crystal; symmetry; functional; remark; result; lab value
MnFe2Ni3; P4/mmm; MACE-MPA-0 (machine-learned potential); -; "elastic constant C44 119.3 GPa; Poisson's ratio (Hill average) 0.265; longitudinal speed of sound in a polycrystal 5.500 km/s; transverse speed of sound in a polycrystal 3.111 km/s; elastic Debye temperature 456.4 K"; -
CoAg₂Al; P3m1; EAM (force field); -; "elastic constant C44 30.33 GPa; Poisson's ratio (Hill average) 0.347; longitudinal speed of sound in a polycrystal 4.535 km/s; transverse speed of sound in a polycrystal 2.196 km/s; elastic Debye temperature 294.6 K"; -
wurtzite InN; P63mc; PW91; doubtful; "elastic constant C44 47.37 GPa; Poisson's ratio (Hill average) 0.312; Vickers hardness (empirical estimate) 8.114 GPa; longitudinal speed of sound in a polycrystal 5.416 km/s; transverse speed of sound in a polycrystal 2.829 km/s; elastic Debye temperature 374.5 K"; "Vickers hardness 11.2 GPa, Debye temperature 660 K (298 K); InN (P63mc): C44 55 GPa (film, grazing-incidence inelastic x-ray scattering)"
rock-salt LaSe; Fm-3m; PBE; -; "elastic constant C44 12.81 GPa; Poisson's ratio (Hill average) 0.322; longitudinal speed of sound in a polycrystal 4.149 km/s; transverse speed of sound in a polycrystal 2.128 km/s; elastic Debye temperature 231.8 K"; Debye temperature 231 K (NaCl type, calorimetric, from specific heat at helium temperatures)